Computed values

| Crystal | Space group | Case | Theory | Remark | Result | measured |
|---|---|---|---|---|---|---|
| UAsSb | P4/nmm | neutral uranium vacancy, simulation box of 24 atoms | DFT-PBEsol | - | DOS near EF (about ±0.4 eV) 1.809 states/eV per atom; spin polarization P close to the Fermi level 18.14 %; highest spin magnetic moment among all atomic sites 1.603 μ_B | - |
| spinel MgV2O4 | - | - | DFT-HSE06 | not the ground state | DOS near EF (about ±0.4 eV) 0.021 states/eV per atom; spin polarization P close to the Fermi level 100 %; highest spin magnetic moment among all atomic sites 1.667 μ_B | ordered moment 0.47 μB (for V, the component along c, at a low temperature, by neutron diffraction, on a single crystal) |
| Ru2PtNiAl4 intermetallic | Pmm2 | - | DFT-r2SCAN | - | DOS near EF (about ±0.4 eV) 0.264 states/eV per atom | - |
| B6N5P | Pmm2 | - | DFT-PBEsol | - | DOS near EF (about ±0.4 eV) 0.011 states/eV per atom | - |
| Pd8AuSn2 intermetallic | Immm | - | r2SCAN+SOC | - | DOS near EF (about ±0.4 eV) 0.404 states/eV per atom | - |
| MgMoIr2 intermetallic | P4/mmm | iron substituting for molybdenum, 1/8 substitution | DFT-r2SCAN | - | DOS near EF (about ±0.4 eV) 0.539 states/eV per atom; spin polarization P close to the Fermi level -3.73 %; total spin moment per cell 2.551 μ_B; highest spin magnetic moment among all atomic sites 3.046 μ_B | - |
| A15 Nb3Al | Pm-3n | lutetium substituting for niobium, Lu doping level: 16.7% | DFT-PBEsol | - | DOS near EF (about ±0.4 eV) 1.164 states/eV per atom | - |
| strontium cobalt boride (SrCo3B2) | P6/mmm | neutral boron vacancy, simulation box of 36 atoms | SG4 | - | DOS near EF (about ±0.4 eV) 0.705 states/eV per atom | - |